formula	symmetry	method	remark	result	experimental value
Au$_3$IrOF$_4$	P1	r²SCAN+rVV10	the magnetic order is undecided	maximum local magnetic moment 0.53 μB; spontaneous magnetization 0.03 T; Fermi-level spin polarization magnitude 18 %; energy of the lowest non-ferromagnetic order relative to the ferromagnetic state -22 meV per magnetic atom	-
V$_4$CoGa$_3$	P-4m2	r²SCAN	the magnetic order is undecided	maximum local magnetic moment 1.26 μB; spontaneous magnetization 0.12 T; Fermi-level spin polarization magnitude 4 %; energy of the lowest non-ferromagnetic order relative to the ferromagnetic state -39 meV per magnetic atom	-
MgCoS$_2$	I-42d	r²SCAN	-	maximum local magnetic moment 2.30 μB; spontaneous magnetization 0.00 T; energy of the lowest non-ferromagnetic order relative to the ferromagnetic state -87 meV per magnetic atom	-
CuNiS$_4$	P2$_1$/c	r²SCAN	-	maximum local magnetic moment 1.20 μB; spontaneous magnetization 0.00 T; Fermi-level spin polarization magnitude 0.00 %; energy of the lowest non-ferromagnetic order relative to the ferromagnetic state -29 meV per magnetic atom	-
HfTiCrMn3	P63mc	r²SCAN	-	maximum local magnetic moment 2.71 μB; spontaneous magnetization 0.48 T; Fermi-level spin polarization magnitude 0.00 %	-
Y$_3$Fe$_2$Co$_4$Si$_6$	C2/m	r²SCAN	-	maximum local magnetic moment 1.27 μB; spontaneous magnetization 0.00 T; Fermi-level spin polarization magnitude 0.00 %; energy of the lowest non-ferromagnetic order relative to the ferromagnetic state -60 meV per magnetic atom	-
Mn$_2$Zn$_3$Sb$_4$	P3m1	r²SCAN+rVV10	the magnetic order is undecided	maximum local magnetic moment 4.22 μB; spontaneous magnetization 0.47 T; Fermi-level spin polarization magnitude 40 %; energy of the lowest non-ferromagnetic order relative to the ferromagnetic state 1 meV per magnetic atom	-
V$_2$FeB$_2$	P4/mbm	r²SCAN	-	maximum local magnetic moment 2.12 μB; spontaneous magnetization 0.00 T; Fermi-level spin polarization magnitude 0.00 %; energy of the lowest non-ferromagnetic order relative to the ferromagnetic state -44 meV per magnetic atom	-
VNi$_6$Si	P4/mmm	r²SCAN	the magnetic order is undecided	maximum local magnetic moment 0.37 μB; spontaneous magnetization 0.06 T; Fermi-level spin polarization magnitude 44 %; energy of the lowest non-ferromagnetic order relative to the ferromagnetic state 2 meV per magnetic atom	-
VMo$_2$Si$_2$	P4/mbm	r²SCAN	-	maximum local magnetic moment 1.32 μB; spontaneous magnetization 0.00 T; Fermi-level spin polarization magnitude 0.00 %; energy of the lowest non-ferromagnetic order relative to the ferromagnetic state -44 meV per magnetic atom	-
spinel ZnFe$_2$O$_4$	-	r²SCAN+U	-	maximum local magnetic moment 4.01 μB; spontaneous magnetization 0.00 T; energy of the lowest non-ferromagnetic order relative to the ferromagnetic state -6 meV per magnetic atom	ordered moment = 3 μB (single crystal, for Fe, 6 K, single-crystal neutron diffraction); ZnFe2O4 (spinel, Fd-3m): saturation magnetisation = 0.197 T (film, nanostructure, sputtered, annealed 400 C in air, nanocrystalline, cation-disordered, field in plane)
ReFeNi$_2$	Pmmm	r²SCAN	-	maximum local magnetic moment 3.00 μB; spontaneous magnetization 0.99 T; Fermi-level spin polarization magnitude 1 %; energy of the lowest non-ferromagnetic order relative to the ferromagnetic state 14 meV per magnetic atom	-
Mg2Mn2VO5	Immm	r²SCAN+U	-	maximum local magnetic moment 4.19 μB; spontaneous magnetization 0.00 T; energy of the lowest non-ferromagnetic order relative to the ferromagnetic state -138.3 meV per magnetic atom	-
Ni3BiN	P4/nmm	r²SCAN+rVV10	the magnetic order is undecided	maximum local magnetic moment 0.14 μB; spontaneous magnetization 0.02 T; Fermi-level spin polarization magnitude 19 %; energy of the lowest non-ferromagnetic order relative to the ferromagnetic state 1 meV per magnetic atom	-
MgNiCoO4	Imma	r²SCAN+U	-	maximum local magnetic moment 1.66 μB; spontaneous magnetization 0.00 T; energy of the lowest non-ferromagnetic order relative to the ferromagnetic state -60 meV per magnetic atom	-
BaMn$_2$BiAs	I4mm	r²SCAN	-	maximum local magnetic moment 4.04 μB; spontaneous magnetization 0.00 T; energy of the lowest non-ferromagnetic order relative to the ferromagnetic state -327 meV per magnetic atom	-
CrSn2O6	Pbcn	r²SCAN+U+rVV10	the magnetic order is undecided	maximum local magnetic moment 1.73 μB; spontaneous magnetization 0.24 T; energy of the lowest non-ferromagnetic order relative to the ferromagnetic state 1 meV per magnetic atom	-
MnAuSi2	Pmma	r²SCAN	-	maximum local magnetic moment 4.15 μB; spontaneous magnetization 0.00 T; Fermi-level spin polarization magnitude 0.00 %; energy of the lowest non-ferromagnetic order relative to the ferromagnetic state -116 meV per magnetic atom	-
Mn$_2$VO$_6$	P4$_2$/mnm	r²SCAN+U	-	maximum local magnetic moment 2.72 μB; spontaneous magnetization 0.95 T; energy of the lowest non-ferromagnetic order relative to the ferromagnetic state 16 meV per magnetic atom	-
Ba$_4$Zn$_3$Fe$_2$Si$_3$O$_{16}$	P1	HSE06	the magnetic order is undecided	maximum local magnetic moment 3.70 μB; spontaneous magnetization 0.00 T; energy of the lowest non-ferromagnetic order relative to the ferromagnetic state -259 meV per magnetic atom	-
LiNbO3-type NiTiO$_3$	-	r²SCAN+U	-	maximum local magnetic moment 1.67 μB; spontaneous magnetization 0.00 T; energy of the lowest non-ferromagnetic order relative to the ferromagnetic state -7 meV per magnetic atom	NiTiO3 (R-3): ordered moment = 2.25 μB (for Ni), saturation moment per atom = 0.446 μB (in a saturating field, 1.5 K, pulsed-field magnetisation)
Al2Sn3N4	P3m1	r²SCAN+rVV10	-	maximum local magnetic moment 0.17 μB; spontaneous magnetization 0.00 T; Fermi-level spin polarization magnitude 10 %; energy of the lowest non-ferromagnetic order relative to the ferromagnetic state 10 meV per magnetic atom	-
Mn$_2$Au$_3$Si	P4/nmm	r²SCAN	-	maximum local magnetic moment 4.24 μB; spontaneous magnetization 0.00 T; Fermi-level spin polarization magnitude 0.00 %; energy of the lowest non-ferromagnetic order relative to the ferromagnetic state -73 meV per magnetic atom	-
Ni$_5$Zn	Pmmn	r²SCAN	-	maximum local magnetic moment 0.68 μB; spontaneous magnetization 0.50 T; Fermi-level spin polarization magnitude 65 %; energy of the lowest non-ferromagnetic order relative to the ferromagnetic state 27 meV per magnetic atom	-
Y$_2$Si	P-62m	r²SCAN	-	maximum local magnetic moment 0.47 μB; spontaneous magnetization 0.30 T; Fermi-level spin polarization magnitude 70 %; energy of the lowest non-ferromagnetic order relative to the ferromagnetic state 31 meV per magnetic atom	-
Ba$_3$FeWN$_5$	Cmc2$_1$	r²SCAN	-	maximum local magnetic moment 3.10 μB; spontaneous magnetization 0.00 T; energy of the lowest non-ferromagnetic order relative to the ferromagnetic state -579 meV per magnetic atom	-
Cu3FeRh4O9	P-6m2	r²SCAN+U	the magnetic order is undecided	maximum local magnetic moment 3.64 μB; spontaneous magnetization 0.00 T	-
Zr$_3$Mo$_2$Co$_2$Si$_2$	P2$_1$	r²SCAN	the magnetic order is undecided	maximum local magnetic moment 1.38 μB; spontaneous magnetization 0.00 T; Fermi-level spin polarization magnitude 0.00 %; energy of the lowest non-ferromagnetic order relative to the ferromagnetic state -2 meV per magnetic atom	-
Sc$_3$O$_5$	P1	r²SCAN	-	maximum local magnetic moment 0.58 μB; spontaneous magnetization 0.00 T; energy of the lowest non-ferromagnetic order relative to the ferromagnetic state -12 meV per magnetic atom	-
KSr$_9$Ti$_6$V$_4$N$_{20}$	P1	r²SCAN	-	maximum local magnetic moment 0.59 μB; spontaneous magnetization 0.02 T; energy of the lowest non-ferromagnetic order relative to the ferromagnetic state -67 meV per magnetic atom	-
CoGaAl$_2$	P-3m1	r²SCAN	-	maximum local magnetic moment 0.37 μB; spontaneous magnetization 0.06 T; Fermi-level spin polarization magnitude 2 %	-
Fe$_2$VO$_5$	C2/c	r²SCAN+U	-	maximum local magnetic moment 3.96 μB; spontaneous magnetization 0.00 T; energy of the lowest non-ferromagnetic order relative to the ferromagnetic state -71 meV per magnetic atom	-